DFT results

Within r²SCAN+SOC, Cl substituting for P in FeCoPd2P2 (space group P-4m2) (1 in 8) is found to have a density of electronic states g(E) within roughly 0.4 eV on either side of the Fermi level of 0.450 states/eV per atom.
antiperovskite tetracobalt nitride was studied in DFT-r2SCAN, where its density of electronic states g(E) within roughly 0.4 eV on either side of the Fermi level equals 0.872 states/eV per atom, its spin polarization near the Fermi level equals -77.89 % and its max. atomic spin moment m_s equals 2.074 Bohr magnetons. As measured, Co4N (Pm-3m) has an ordered moment of 1.48 μB (film, for Co, 300 K, XMCD).
A P-on-Si substitution (site 6 of 9) in C1 Si9 Sn2 (space group P3m1) (sublattice concentration 1/27) was studied in DFT-r2SCAN, where its density of electronic states g(E) within roughly 0.4 eV on either side of the Fermi level equals 0.207 states/eV per atom.
Sb substituting for As in Ni5As (space group C2/m) (1 in 6) was studied in N12, where its density of electronic states g(E) within roughly 0.4 eV on either side of the Fermi level equals 1.291 states/eV per atom.
Within r²SCAN+SOC, BaIn2Sb (space group P4mm) is found to have a density of electronic states g(E) within roughly 0.4 eV on either side of the Fermi level of 0.260 states/eV per atom.
Within DFT-PBEsol, Zn substituting for Fe (site 4 of 5) in Fe5Co3B4 (space group Cm) (1 in 15) is found to have a density of electronic states g(E) within roughly 0.4 eV on either side of the Fermi level of 0.839 states/eV per atom, a spin polarization near the Fermi level of -26.31 %, a total spin moment per cell of 32.3 Bohr magnetons and a max. atomic spin moment m_s of 2.040 Bohr magnetons.
A neutral vacancy on the C sublattice in C1 Mo1 N2 Nb2 (space group P3m1) (24 atoms per supercell) was studied in DFT-HSE06, where its density of electronic states g(E) within roughly 0.4 eV on either side of the Fermi level equals 0.263 states/eV per atom.
Within DFT-r2SCAN, Ag2 Ba1 In2 (space group Cmme) is found to have a density of electronic states g(E) within roughly 0.4 eV on either side of the Fermi level of 0.577 states/eV per atom.